Calculated properties

1. Sc3HfCo4 in Pmmm, No. 47, no spin: r2SCAN DOS within ~0.4 eV of EF 0.661 states/eV per atom
2. SiGeSb2Se6 in R-3, No. 148, R-3 order with 100% unlike pairs: r2SCAN+rVV10 calculated bandgap 0.70 eV
3. TiCo7 in P-6m2: PBEsol (remark: doubtful) calculated bandgap 0.00 eV
4. VS2H in R3m, No. 160: r2SCAN+D3(BJ) ρ 3.692 g cm⁻³, avg. NN distance rNN 2.093 Å, a 3.122 Å, unit-cell edge length c 18.55 Å, average of the 3 shortest interatomic distances from the V site 1.803 Å
5. Mg2NbN3 in C2/c, No. 15, on the lattice of Mg2SbN3: PBEsol bulk modulus B0 125 GPa
6. CuCoSnSe4 in Imma, No. 74: HSE06 a 7.377 Å, b 7.538 Å, unit-cell edge length c 10.53 Å, ρ 6.322 g cm⁻³, avg. NN distance rNN 2.466 Å, smallest first-neighbour distance of selenium 2.419 Å
7. C28H24N2O4S4 in P-1, No. 2, at 1.5 GPa: PBEsol+D3(BJ) electron band mass 1.85 m_0
8. HfZrTi2C2N2 in C2/m, No. 12: LDA DOS within ~0.4 eV of EF 0.334 states/eV per atom
9. Ba2TiSnO6 in P4/mmm: PET-MAD-S 1.6+D3(BJ) (machine-learned potential) bulk modulus B0 166 GPa
10. PbB2ZrO6 in R-3, No. 148: LDA mean atomic volume 12.0 Å3/atom
11. Ag2HgSnSTe3 in Cc: r2SCAN average of the 4 shortest interatomic distances from the Hg site 2.789 Å
12. C4H5BrClN3 in P-1, No. 2: LDA (remark: doubtful) hole effective mass (harmonic mean over directions) 1.608 m_0
13. NiO in Fm-3m, spins alternating (001) planes: PBEsol mean atomic volume 8.6 Å3/atom [experimental value: NiO (Fm-3m): volume 9.08 Å³/atom (diffraction)]
14. LiNb13O33 in C2/m, +2.25% shear strain between [100] and [010]: PBEsol (remark: doubtful: the cells may differ in a second way, such as a distortion that only some of them made, so their differences needn't come from the stated change) hole effective mass (harmonic mean over directions) 7.827 m_0, strain energy 0.305 meV atom⁻¹
15. Pb2FeBiO6 in Fm-3m, No. 225, on the lattice of Ba2FeBiO6: r2SCAN magnetic moment 0.31 Bohr magnetons per atom
16. La4Au3Zn in Pmm2: PBEsol ΔEf -0.64 eV atom⁻¹